Calculated properties

Ni$_{2}$Co$_{2}$RuSi$_{10}$ in I4mm, at 8 gigapascals | DFT (PBE) | electronic density of states near the Fermi level (within about 0.4 eV): 0.268 states/eV per atom
PtNiMnFe in P4/mmm | DFT (PBEsol) | electronic density of states near the Fermi level (within about 0.2 eV): 1.174 states/eV per atom | spin polarization ratio near the Fermi energy: -34.23 % | maximum atom-resolved spin moment: 3.193 μB
InGaP2 in Pmmn | DFT (PBE) | calculated band gap E$_{g}$: 0.00 eV; vs lab value: Ga0.5In0.5P (alloy, F-43m): band gap 1.9 eV (298 K, direct, random alloy (disordered Ga/In))
TaSe2 in P63/mmc, +1.5% biaxial strain in the (0001) plane, other dimensions held | DFT (PBE) | calculated band gap E$_{g}$: 0.00 eV; vs lab value: unstrained TaSe2 (2H, P63/mmc): band gap 0 eV (a metal, no gap)
NbTa$_{4}$C$_{5}$ in R$\bar{3}$m | PET-MAD-S 1.6 (machine-learned potential) | elastic stiffness coefficient c$_{44}$: 200.2 GPa
Hf$_{4}$S$_{5}$Se$_{3}$ in P3m1 | PBE+D3(BJ) | formation enthalpy: -1.56 eV atom⁻¹
AgCuCr2Se4 in Cm, +3% biaxial strain in the (001) plane | DFT (r2SCAN) | net magnetic moment μ: 0.75 μB/atom
AgLiSb$_{2}$O$_{6}$ in R32 | MACE-MPA-0 (machine-learned potential) | bulk modulus B: 145 GPa
Ni$_{3}$PdSi$_{4}$ in Pm | PET-OMat-S (machine-learned potential) | polycrystalline shear modulus in the Voigt-Reuss-Hill approximation: 60.21 GPa | VRH-averaged elastic modulus E: 160.2 GPa
SnHf$_{2}$SiO$_{8}$ in I$\bar{4}$m2 | DFT (PBE) | calculated minimum direct band gap: 3.364 eV
GeSb2S2Te2 in R3m | rev-vdW-DF2 | formation enthalpy: -0.21 eV atom⁻¹
rhombohedral silver bismuth selenide in R$\bar{3}$m | hybrid DFT (HSE06) | calculated band gap E$_{g}$: 0.73 eV; vs lab value: AgBiSe2 (P-3m1): band gap 0.6 eV (at an unstated temperature)